compound; symmetry; case; functional; volume [Å³/atom]; lab value
orthorhombic ZrO2; Pca2_1; -; SevenNet-l3i5 (machine-learned potential); 11.8; volume 11.28 Å³/atom (diffraction)
Cd3SeTe2; P63mc; -; PET-OMAD-S+D3(BJ) (machine-learned potential); 31.0; -
tetragonal ThCo2Sn2; P4/nmm; spins ferromagnetic; DFT (PBEsol); 19.0; -
rhombohedral TaNb2TiC3; R3m; -; DFT (PBE); 12.3; -